DFT results

[HSE06 hybrid DFT] LiAgCl2 (No. 31): calculated energy gap = 3.90 eV
[r2SCAN meta-GGA] AgHg2AlS4 (No. 121): calculated energy gap = 0.83 eV
[DD-RSH-CAM with spin-orbit coupling] PbAs2O6 (No. 162): calculated energy gap = 4.94 eV
[HSE06 hybrid DFT] SrMgSn (No. 62): calculated energy gap = 0.00 eV
[r2SCAN meta-GGA] LiF (P42/mnm): calculated energy gap = 8.40 eV; vs measured: LiF (Fm-3m): band gap = 14.2 eV
[r2SCAN+D4] (ClO2)BF4 (Cc): calculated energy gap = 2.56 eV
[HSE06 hybrid DFT] TlLaS2 (R-3m): calculated energy gap = 2.61 eV
[GW (G0W0@r2SCAN)] RbMgSF (P63mc), start: r²SCAN: calculated energy gap = 5.99 eV
[HSE06 hybrid DFT] hexagonal GaTe: calculated energy gap = 0.90 eV; vs measured: GaTe (P63/mmc): smallest direct gap = 1.45 eV (film, optical transmission)
[HSE06 hybrid DFT] CsPSe2 (No. 12): calculated energy gap = 2.01 eV
[G0W0 with spin-orbit coupling] NaIO3 (No. 62): calculated energy gap = 6.17 eV
[HSE06 hybrid DFT] petzite (Ag3AuTe2): calculated energy gap = 0.52 eV; vs measured: band gap = 0.58 eV (cubic petzite, powder, 300 K, UV-Vis-NIR diffuse reflectance)
[HSE06 hybrid DFT] Dy3CuGeS7 (No. 173) (remark: 4f levels left out): calculated energy gap = 2.85 eV
[HSE06 hybrid DFT] Rb3TbF6 (I4/m) (remark: 4f levels left out): calculated energy gap = 8.05 eV
[HSE06 hybrid DFT] LiCrSnSe4 (No. 10): calculated energy gap = 1.04 eV
[HSE06 hybrid DFT] TaPtGa (No. 216): calculated energy gap = 1.65 eV